Simulation summary

* LaCdSi (P$\bar{6}$m2): DFT-r2SCAN magnetic moment 0.00 μB/atom
* ErNi₂B₂ (C2/c, #15): DFT-PBE (remark: 4f moments left out) magnetic moment 0.00 μB/atom
* NbMnCo (Cmcm): DFT-r2SCAN (remark: the magnetic order is undecided) magnetic moment 0.25 μB/atom
* Ca2Zr5O12 (P-1): DFT-PBE magnetic moment 0.00 μB/atom
* CsRbPd$_{2}$F$_{6}$ (Fm$\bar{3}$m): r²SCAN+rVV10 magnetic moment 0.00 μB/atom
* SrLaTiMoO$_{6}$ (Pc): DFT-HSE06 magnetic moment 0.00 μB/atom
* ScV$_{2}$Ga$_{4}$ (I4/mmm): DFT-PBE magnetic moment 0.00 μB/atom
* brownmillerite Sr$_{2}$Co$_{2}$O$_{5}$ (Pnma): r²SCAN+U+rVV10 (remark: the magnetic order is undecided) magnetic moment 0.18 μB/atom
* Na$_{3}$GaTiO$_{5}$ (Pna2$_{1}$): r²SCANh magnetic moment 0.00 μB/atom
* Ti2SnSb3 (Cmcm): DFT-r2SCAN magnetic moment 0.00 μB/atom
* MgIn2Po4 (R-3m): r²SCAN+rVV10 magnetic moment 0.00 μB/atom
* C15 EuPt$_{2}$: DFT-PBE magnetic moment 2.30 μB/atom [experiment: net moment = 2.33 μB/atom (by magnetisation measurements, on a single crystal)]
* Cr2VMoO8 (P1): r²SCAN+U magnetic moment 0.00 μB/atom
* LiCaVO$_{4}$ (I2$_{1}$2$_{1}$2$_{1}$): DFT-r2SCAN magnetic moment 0.00 μB/atom
* Ac$_{2}$NiTcO$_{6}$ (P2$_{1}$): r²SCAN+U magnetic moment 0.00 μB/atom
* Pb$_{2}$MnReO$_{6}$ (R3m): r²SCAN+rVV10 magnetic moment 0.40 μB/atom